C6H13Cl2NO2PtS (P-1): calculated and measured properties

Volume. Calculations give 10.66 Å³/atom with r2SCAN+rVV10. In the lab it is 11.41 Å³/atom (296 K, diffraction).